Calculated properties

Hg2SiGeS2 (Pc) by DFT (PBEsol) -> ΔH$_{f}$ -0.13 eV atom⁻¹
Nb$_{2}$S$_{10}$Sn$_{3}$ (C2/m), 2D sheet, 1L by r2SCAN meta-GGA (remark: doubtful: it includes the strain energy of another functional's geometry) -> ΔH$_{f}$ -0.73 eV atom⁻¹
Nb3MoRu2 (P4/mmm) by rev-vdW-DF2 (remark: doubtful: it includes the strain energy of another functional's geometry) -> ΔH$_{f}$ -0.18 eV atom⁻¹
Al$_{3}$PdSr (I4mm) by MACE-MPA-0 (machine-learned potential) -> ΔH$_{f}$ -0.54 eV atom⁻¹
BaGa$_{5}$Zn$_{2}$ (Immm) by HSE06 hybrid DFT (remark: doubtful: it includes the strain energy of another functional's geometry) -> ΔH$_{f}$ -0.24 eV atom⁻¹
O$_{6}$Ta$_{2}$Ti (Cm) by vdW-DF2 (remark: doubtful: it includes the strain energy of another functional's geometry) -> ΔH$_{f}$ -3.20 eV atom⁻¹
SnGeSi4N8 (Pm) by MACE-MPA-0 (machine-learned potential) -> ΔH$_{f}$ -0.69 eV atom⁻¹
Si$_{10}$TaV$_{2}$W$_{2}$ (I4/mmm) by PET-MAD-S 1.6 (machine-learned potential) -> ΔH$_{f}$ -0.36 eV atom⁻¹
AgGa$_{3}$PdRhY$_{3}$ (P$\bar{6}$) by DFT (PBEsol) -> ΔH$_{f}$ -0.75 eV atom⁻¹
Ag$_{4}$Cs$_{3}$F$_{12}$K (P422) by SevenNet-l3i5 (machine-learned potential) -> ΔH$_{f}$ -1.91 eV atom⁻¹
AlCaGa$_{2}$ (Pnma) by SevenNet-0 (machine-learned potential) -> ΔH$_{f}$ -0.39 eV atom⁻¹
C$_{5}$HfTi$_{4}$ (I4/mmm) by optB88-vdW (remark: doubtful: it includes the strain energy of another functional's geometry) -> ΔH$_{f}$ -1.01 eV atom⁻¹
AlC$_{3}$Ga$_{2}$Mn$_{3}$Sc$_{6}$ (C2/m) by DFT (PBEsol) -> ΔH$_{f}$ -0.53 eV atom⁻¹
VMo3 (Immm) by DFT (PBEsol) -> ΔH$_{f}$ -0.10 eV atom⁻¹
S$_{4}$VW (Pmma), 2D sheet, 1L by r2SCAN meta-GGA (remark: doubtful: it includes the strain energy of another functional's geometry) -> ΔH$_{f}$ -0.92 eV atom⁻¹
Cd$_{6}$SeTe$_{5}$ (I222) by DFT (PBEsol) -> ΔH$_{f}$ -0.33 eV atom⁻¹
Co$_{2}$CrFe (C2/m) by r2SCAN meta-GGA (remark: doubtful: it includes the strain energy of another functional's geometry) -> ΔH$_{f}$ 0.40 eV atom⁻¹
TaW5Pt2 (P-4m2) by BEEF-vdW -> ΔH$_{f}$ -0.02 eV atom⁻¹
Ag$_{5}$CuSc$_{4}$ (Cmmm) by DFT (PBEsol) -> ΔH$_{f}$ -0.28 eV atom⁻¹
AcCsS$_{2}$ (R$\bar{3}$m) by SevenNet-l3i5 (machine-learned potential) -> ΔH$_{f}$ -1.88 eV atom⁻¹
GeSnTe$_{2}$ (Pmc2$_{1}$), 2D sheet, 1L by DFT-LDA (remark: doubtful: it includes the strain energy of another functional's geometry) -> ΔH$_{f}$ 0.01 eV atom⁻¹
Ni$_{7}$Zr$_{2}$ (C2/m) by PET-OMat-S (machine-learned potential) -> ΔH$_{f}$ -0.45 eV atom⁻¹; vs experimental value: formation enthalpy = -413.4 kJ/mol (powder, calorimetry)
Cl$_{6}$CrRbV (P312) by DFT-LDA (remark: doubtful: it includes the strain energy of another functional's geometry) -> ΔH$_{f}$ -1.59 eV atom⁻¹
Cu$_{4}$Ge$_{2}$S$_{5}$Se (P1) by r2SCAN meta-GGA -> ΔH$_{f}$ -0.40 eV atom⁻¹
digallium pentatelluride (Cmc2$_{1}$) by DFT-LDA (remark: doubtful: it includes the strain energy of another functional's geometry) -> ΔH$_{f}$ -0.18 eV atom⁻¹
Al$_{4}$Cu$_{4}$S$_{4}$SeTe$_{3}$ (P1) by PET-MAD-S 1.6+D3(BJ) (machine-learned potential) -> ΔH$_{f}$ -0.71 eV atom⁻¹
Co$_{3}$Ni$_{5}$ (Cmmm) by r2SCAN meta-GGA -> ΔH$_{f}$ -0.01 eV atom⁻¹
La4InGa2 (R-3m) by r2SCAN meta-GGA -> ΔH$_{f}$ -0.50 eV atom⁻¹
CoFePd$_{4}$ (P4/mmm) by DFT (PBEsol) -> ΔH$_{f}$ -0.04 eV atom⁻¹
Be$_{2}$SSe$_{4}$Zn$_{3}$ (Cm) by HSE06 hybrid DFT -> ΔH$_{f}$ -0.90 eV atom⁻¹
BrSbSr$_{2}$ (R$\bar{3}$m) by r2SCAN meta-GGA -> ΔH$_{f}$ -1.75 eV atom⁻¹
Mn$_{3}$RhTe$_{8}$ (R$\bar{3}$m), 2D sheet, 1L by MACE-MPA-0 (machine-learned potential) (remark: doubtful: it includes the strain energy of another functional's geometry) -> ΔH$_{f}$ -0.29 eV atom⁻¹